{"compound": "RbK2OI", "space_group": "P4/mmm", "method": "r²SCAN+rVV10", "electron eff. mass (ab plane) [m_e]": 0.39, "c-axis electron effective mass [m_e]": 0.31}
{"compound": "scheelite-type YAsO₄", "method": "r2SCAN", "shear modulus G [GPa]": 76.7, "E-modulus [GPa]": 198, "Poisson's ratio ν": 0.29, "mass per unit volume [g/cm^3]": 5.41, "bulk modulus B [GPa]": 158, "Ranganathan–Ostoja-Starzewski anisotropy index": 0.29, "experimental value": "bulk modulus = 149 GPa (powder, 295 K, synchrotron XRD in a diamond-anvil cell); YAsO4 (chernovite, I41/amd): density = 4.866 g/cm³ (single crystal, calculated from X-ray cell)"}
{"compound": "VCo₂Pt₈", "space_group": "C2/m, no. 12", "method": "r2SCAN", "closest Co–Pt contact distance [angstrom]": 2.65, "smallest platinum–platinum separation d_min [angstrom]": 2.68, "closest V–Pt contact distance [angstrom]": 2.72}
{"compound": "NaPu(PO₄)₂", "space_group": "C2/m, no. 12", "method": "r²SCAN+U", "enthalpy of formation [eV per atom]": -2.60}
{"compound": "Nb₂MoB₂", "space_group": "P4/mbm, no. 127", "method": "r2SCAN", "average Nb Bader charge [e]": 1.23, "average Mo Bader charge [e]": 0.02, "average B Bader charge [e]": -1.24}
{"compound": "C₄H₅GdN₂O₇S", "space_group": "P2₁/c, no. 14", "method": "r²SCAN+rVV10 shifted to the HSE06 gap", "n_b(589 nm)": 1.62, "refractive index at 31° from [001] at a wavelength of 589 nm": 1.78, "refractive index at 589 nm for light polarized at 49° to a": 1.82}
{"compound": "Ce₅Ge₃C", "space_group": "Pm, no. 6", "method": "r2SCAN", "enthalpy of formation [eV per atom]": -0.72}
{"compound": "TiFe4Au", "space_group": "F-43m", "method": "r²SCAN with spin–orbit coupling", "spin part of the magnetisation [T]": 1.30}